DFT results

HISS gives Ga5P2Sb3 (space group I-4m2) (on the lattice of Al5P2Sb3) a theoretical band gap of 1.06 eV. Experiment gives GaP0.40Sb0.60 (alloy, zinc blende, F-43m) a band gap of 1.04 eV (film, 300 K, spectroscopic ellipsometry).

SCAN0 gives Mg3PCl3 (space group Pm-3m, cubic) a theoretical band gap of 4.34 eV.

DSH gives AuBi3O6 (space group P2/m, monoclinic) a theoretical band gap of 2.97 eV.

B1WC gives GeSe2 (space group P3121) a theoretical band gap of 2.05 eV. When GeSe2 (amorphous) is measured, the optical gap is 2.2 eV (optical absorption).

QSGW gives SrMg2TeO6 (space group R-3, rhombohedral) (at 7.5 GPa) a theoretical band gap of 7.47 eV.

HSE06 hybrid DFT gives Hf2ZrPt3Ni3Zn3 (space group Imm2, orthorhombic) a theoretical band gap of 0.00 eV.

LC-ωPBE predicts that Cd3Zn3S2Te4 (space group Cm, monoclinic) (+1.5% biaxial strain in the (001) plane) has a theoretical band gap of 5.91 eV.

HSE06 hybrid DFT predicts that RbCa2O6At (space group R-3, rhombohedral) has a theoretical band gap of 3.06 eV.